Calculated properties

WC predicts that SrMgTi$_2$N$_4$ (space group P4mm) (remark: doubtful: it includes the strain energy of another functional's geometry) has a ΔH$_f$ of -1.53 eV atom⁻¹.
HLE17 predicts that Sn$_3$PtS$_7$Te (space group R3m) ([0001] axis strained uniaxially by +3%) (remark: doubtful) has an average electron effective mass of 0.61 m_0.
r²SCAN gives ordered NaSe$_{0.5}$S$_{0.5}$ (space group P6$_3$mc) ((10$\bar{1}$0) in-plane biaxial strain of -1.6%) a hole effective mass m$_h$* harmonically averaged over directions of 0.801 m_0, a strain energy of 2.182 meV atom⁻¹ and an average of the two in-plane principal stresses (tension taken as positive) of -0.895 GPa.
rev-vdW-DF2 gives bismuth telluride (space group P$\bar{3}$m1) (+2% equibiaxial strain in (0001), other strain components zero) a calculated bandgap energy of 0.48 eV. In the lab, unstrained Bi2Te3 (rhombohedral) shows a band gap of 0.15 eV (approximate).
LDA predicts that ZrTiSe2H2Br2 (space group R3m) (-2.25% biaxial strain in the (0001) plane, other dimensions held) has a calculated bandgap energy of 1.17 eV.
r²SCAN+D3(BJ) gives W4S3Se5 (space group Pm) (+1.6% biaxial strain in the (001) plane) a volume of 20.0 Å3/atom.
HSE gives CsAuSe$_2$ (space group P4/mbm) (pressure: 2 GPa) a calculated bandgap energy of 1.71 eV.
PET-MAD-S 1.6 (machine-learned potential) predicts that Sn$_3$Cd$_2$SeTe$_4$ (space group R3m) has a volume of 29.7 Å3/atom.
SCAN+rVV10 gives YInS$_2$ (space group R$\bar{3}$m) a hole effective mass m$_h$* harmonically averaged over directions of 0.310 m_0.
TPSS predicts that LiNCO (space group Cmcm) has a calculated direct gap E$_g$,dir of 5.857 eV.
M08-HX gives Rb4Te3Se (space group Pm) (+3% biaxial strain in the (001) plane, other dimensions held) a calculated bandgap energy of 3.86 eV.
r²SCAN gives La$_6$GeAs$_2$ (space group Amm2) a D$_{calc}$ of 6.706 g/cc, a mean NN distance of 3.156 angstrom, a unit-cell parameter a of 4.347 angstrom, a unit cell dimension b of 14.44 angstrom, a unit-cell parameter c of 8.332 angstrom and an average distance from the As site to its 9 nearest neighbors of 3.244 angstrom.
GAM gives Ti$_2$CoAl$_3$ (space group P6$_3$/mmc) a total magnetic moment per atom of 0.29 Bohr magnetons per atom.
r²SCAN gives GaAlBAs$_2$P (space group P2$_1$) a total energy with respect to the C2-ordered phase of -0.396 meV atom⁻¹.
OFR2 predicts that δ-tantalum nitride has a calculated bandgap energy of 0.00 eV. In experiments on it, the band gap is 0 eV (NaCl type, a metal, no gap).
HSE gives TiNbSn$_2$As$_2$ (space group P4mm) ((001) in-plane biaxial strain of +1.5%) an average DOS within approximately ±0.2 eV of the Fermi level of 0.225 states/eV per atom, a strain energy of 7.590 meV atom⁻¹ and an average of the two in-plane principal stresses (tension taken as positive) of 4.016 GPa.
r²SCAN predicts that NaTlAs (space group C2/m) has a volume of 26.3 Å3/atom.
MACE-MPA-0 (machine-learned potential) gives PbGeSeO$_6$ (space group P312) (in the PbGeTeO$_6$ lattice) a B$_0$ of 72 GPa.
evGW0@PBEsol gives Ba$_2$GaNbO$_6$ (space group P4/mmm) ([100] axis strained uniaxially by -2.4%) a calculated direct gap E$_g$,dir of 3.153 eV.
TASK gives In$_4$Ga$_2$Se$_5$S (space group P3m1) an average electron effective mass of 0.21 m_0.
GGA-PBEsol predicts that SrTa$_2$P$_2$O$_{11}$ (space group Cm) (remark: doubtful) has a hole effective mass m$_h$* harmonically averaged over directions of 1.714 m_0.
r²SCAN gives SrCuTeO$_6$ (space group P$\bar{3}$1m) a D$_{calc}$ of 4.909 g/cc, a mean NN distance of 1.993 angstrom, a unit-cell parameter a of 5.252 angstrom and a unit-cell parameter c of 10.62 angstrom.
GGA-PBEsol predicts that Y4AlS3 (space group I4/mmm) (remark: without LO-TO splitting) has a maximum zone-center phonon frequency (no LO-TO splitting) of 339 1/cm.
r²SCAN predicts that Cs$_2$PdS$_2$ (space group Immm) (in the Cs$_2$PdSe$_2$ lattice) (remark: doubtful) has a hole effective mass m$_h$* harmonically averaged over directions of 1.595 m_0.
GGA-PBEsol predicts that La$_3$Pt$_3$Bi$_4$ (space group I$\bar{4}$3d) ((001) in-plane biaxial strain of +1%) has an average DOS within approximately ±0.4 eV of the Fermi level of 0.789 states/eV per atom, a strain energy of 1.699 meV atom⁻¹ and an average of the two in-plane principal stresses (tension taken as positive) of 1.075 GPa.
r²SCAN predicts that Mg2IrO4 (space group P2/m) has a ΔH$_f$ of -1.82 eV atom⁻¹.
HSE06+D3(BJ) predicts that NbOBrI$_2$ (space group C2/m) ((010) in-plane biaxial strain of -1%) has a calculated direct gap E$_g$,dir of 1.479 eV.
sX-LDA gives C$_{12}$H$_8$O$_4$S$_4$ (space group C222$_1$) ((001) in-plane biaxial strain of -1.2%) a calculated direct gap E$_g$,dir of 2.050 eV.
MACE-MPA-0 (machine-learned potential) gives rock-salt indium phosphide (pressure: 1 GPa) a volume of 20.8 Å3/atom. Experiment gives InP (F-43m) at ambient pressure a volume of 25.03 Å³/atom (diffraction).
vdW-DF-cx predicts that Co$_2$Ag$_3$Al$_3$ (space group P4/mmm) (pressure: 2.5 GPa) has an average DOS within approximately ±0.2 eV of the Fermi level of 0.501 states/eV per atom, a near-E$_F$ spin polarization of 6.48 % and a maximum local spin moment of 0.360 Bohr magnetons.
GGA-PBEsol gives MgSn2Se3 (space group C2/m) (Imm2 order) a volume of 24.7 Å3/atom.
GGA-PBEsol gives Ge2Si3 (space group Imma) (remark: doubtful: the gap is so narrow that the bands may be inverted) an average electron effective mass of 0.19 m_0.